{"compound": "sodium cadmium sulfate", "space_group": "C2/c, no. 15", "experiment": "volume 12.52 Å³/atom (294 K, diffraction)", "method": "r2SCAN+rVV10", "volume [Å³ per atom]": 12}
{"compound": "manganese tin telluride MnSn2Te4", "space_group": "R-3m, no. 166", "method": "r2SCAN+rVV10", "volume [Å³ per atom]": 30}
{"compound": "CsCl-type VRu", "experiment": "volume 13.37 Å³/atom (diffraction)", "method": "r2SCAN", "volume [Å³ per atom]": 13}
{"compound": "intermetallic Nb12InSn3", "space_group": "Pmmm, no. 47", "method": "r2SCAN", "volume [Å³ per atom]": 19}
{"compound": "scandium platinum telluride Sc4PtTe", "space_group": "P21/m, no. 11", "method": "r2SCAN", "volume [Å³ per atom]": 22}
{"compound": "intermetallic BaZr63", "space_group": "Im-3m, no. 229", "system": "no spin", "method": "r2SCAN", "volume [Å³ per atom]": 23}
{"compound": "intermetallic Ta3Al", "space_group": "Pm-3n, no. 223", "method": "r2SCAN", "volume [Å³ per atom]": 17}
{"compound": "intermetallic GdPd2Ga", "space_group": "Pnma, no. 62", "method": "r2SCAN", "volume [Å³ per atom]": 18}
{"compound": "AgSc7B24O48", "space_group": "P1, no. 1", "method": "r2SCAN", "volume [Å³ per atom]": 11}
{"compound": "Ca2IrO4", "space_group": "P-62m", "experiment": "volume 11.70 Å³/atom (diffraction)", "method": "r2SCAN", "volume [Å³ per atom]": 12}
{"compound": "yttrium iridium germanide YIrGe", "space_group": "Pnma, no. 62", "method": "r2SCAN", "volume [Å³ per atom]": 19}
{"compound": "ordered Mg0.5Cd0.5Se", "space_group": "I-42d, no. 122", "method": "r2SCAN+rVV10", "volume [Å³ per atom]": 27}
{"compound": "terbium scandium sulfide TbScS3", "space_group": "Pnma, no. 62", "method": "r2SCAN", "volume [Å³ per atom]": 21}
{"compound": "zinc manganese iron oxide ZnMnFe4O8", "space_group": "F-43m, no. 216", "method": "r2SCAN+U", "volume [Å³ per atom]": 11}
{"compound": "intermetallic NiZn3", "space_group": "I4/mmm, no. 139", "method": "r2SCAN", "volume [Å³ per atom]": 13}
{"compound": "Ag24Sb7SiS32", "space_group": "Cm, no. 8", "method": "r2SCANh", "volume [Å³ per atom]": 24}
{"compound": "Ba2ScAsO6", "space_group": "Fm-3m, no. 225", "method": "PBEsol", "volume [Å³ per atom]": 13}
{"compound": "samarium thallium telluride Sm2TlTe", "space_group": "Cmcm, no. 63", "method": "r2SCAN+rVV10", "volume [Å³ per atom]": 30}
{"compound": "gadolinium zirconium oxide Gd4Zr3O12", "space_group": "P-1, no. 2", "method": "r2SCAN+rVV10", "volume [Å³ per atom]": 14}
{"compound": "Mg3NbRh4", "space_group": "Pmmm", "method": "r2SCAN", "volume [Å³ per atom]": 15}
{"compound": "sodium indium sulfide NaInS2", "space_group": "R-3m, no. 166", "experiment": "volume 20.76 Å³/atom (diffraction)", "method": "HSE06", "volume [Å³ per atom]": 21}
{"compound": "cubic gallium(III) antimonide", "method": "r2SCAN+rVV10", "volume [Å³ per atom]": 28}
{"compound": "Nb3VC4", "space_group": "Cmmm", "method": "r2SCAN", "volume [Å³ per atom]": 11}
{"compound": "Sr2PtZn", "space_group": "R3m", "method": "r2SCAN+rVV10", "volume [Å³ per atom]": 32}
{"compound": "titanium tin oxide Ti3Sn7O20", "space_group": "Cmmm, no. 65", "method": "r2SCAN+rVV10", "volume [Å³ per atom]": 12}
{"compound": "ThP2N4", "space_group": "C2", "method": "r2SCAN", "volume [Å³ per atom]": 12}
{"compound": "rubidium potassium osmium oxide RbK3Os2O6", "space_group": "P-3, no. 147", "method": "r2SCAN", "volume [Å³ per atom]": 22}
{"compound": "cesium yttrium iodide CsYI4", "space_group": "C2/c, no. 15", "method": "r2SCAN+rVV10", "volume [Å³ per atom]": 57}
{"compound": "cadmium zinc palladium telluride Cd8Zn23PdTe32", "space_group": "P-42m, no. 111", "method": "r2SCAN+rVV10", "volume [Å³ per atom]": 30}
{"compound": "neodymium tantalum oxide Nd5Ta2O12", "space_group": "C2/m, no. 12", "method": "r2SCAN", "volume [Å³ per atom]": 15}
{"compound": "intermetallic Y2Cu2Zn", "space_group": "Immm, no. 71", "method": "PBEsol", "volume [Å³ per atom]": 19}
{"compound": "silver indium gallium telluride Ag2InGaTe4", "space_group": "I-4, no. 82", "method": "r2SCAN+rVV10", "volume [Å³ per atom]": 32}